Calculated properties

Al3 N2 P1 (space group P3m1) by r2SCAN+D3(BJ) -> calculated energy band gap 0.00 eV
Ca2 Ni3 Si2 (space group Pmma) by DFT (PBE) -> largest local magnetic moment (spin contribution) 0.000 μ_B
C14 ErMg2 by PET-OMat-S (machine-learned potential) -> formation energy from the elements -0.04 eV/atom
Lu2 O7 Si2 (space group Fd-3m), on the lattice of Lu2Ti2O7 by HSE06 hybrid DFT -> calculated smallest direct gap 5.814 eV [measured: unstrained Lu2 O7 Si2 (C2/m): optical gap = 7.15 eV (10 K, exciton peak in synchrotron VUV luminescence excitation)]
LaPb3 (space group Pm-3m) by DFT (PBE) -> cell volume per atom 30.7 A^3/atom [measured: volume = 30.16 Å³/atom (diffraction)]
MgCdZnO3 (space group P3m1), +1% biaxial strain in the (11-20) plane by DFT (PBEsol) -> length of lattice vector a 3.116 Å, c lattice constant 7.781 Å, volumetric mass density 6.409 g/cc, mean nearest-neighbour (NN) spacing 2.167 Å, shortest bond length from O to its first coordination sphere 2.123 Å, longest O–neighbour distance in the first coordination sphere 2.346 Å
Co2 Ir1 Ni1 (space group Pmm2) by r2SCAN meta-GGA -> magnetic moment per atom 1.27 μB/atom
Mg2AsCl (space group R3m) by DFT (PBE) -> length of lattice vector a 4.385 Å, c lattice constant 19.79 Å, volumetric mass density 2.403 g/cc, mean nearest-neighbour (NN) spacing 2.550 Å
W2O3S3 (space group Cmm2), +1% uniaxial strain along [010] by PBE+D3(BJ) -> calculated energy band gap 0.00 eV
Cd2 Cu1 Ga1 S4 (space group I-42m), -3.6% biaxial strain in the (100) plane, other dimensions held by PET-MAD-S 1.6 (machine-learned potential) -> E_strained − E_unstrained 28.33 meV atom⁻¹, ⟨σ∥⟩ (tension positive) -6.233 GPa
WS2 (space group P63/mmc), -3% biaxial strain in the (0001) plane by PET-OMat-S+D3(BJ) (machine-learned potential) -> cell volume per atom 16.8 A^3/atom [measured: unstrained WS2 (P63/mmc): volume = 17.68 Å³/atom (diffraction)]
Li1 Mn2 O4 (space group Imma) by PBE+U -> cell volume per atom 10.6 A^3/atom [measured: Li1 Mn2 O4 (Fd-3m): volume = 9.98 Å³/atom (diffraction)]
CsCl-type CoSi by DFT (PBE) -> cell volume per atom 10.8 A^3/atom
InBN2 (space group R3m), at 1 GPa by DFT (PBEsol) -> length of lattice vector a 3.042 Å, c lattice constant 15.52 Å, volumetric mass density 6.152 g/cc, mean nearest-neighbour (NN) spacing 1.700 Å, avg. NN distance at the B site (4 neighbors) 1.737 Å
Mo1 Re1 S3 Se1 (space group Pm) by r2SCAN+D3(BJ) -> D(E) averaged from about 0.2 eV below to about 0.2 eV above EF 0.495 states/eV per atom
ZnSnO2 (space group Pm) by PBE+D3(BJ) -> calculated smallest direct gap 1.206 eV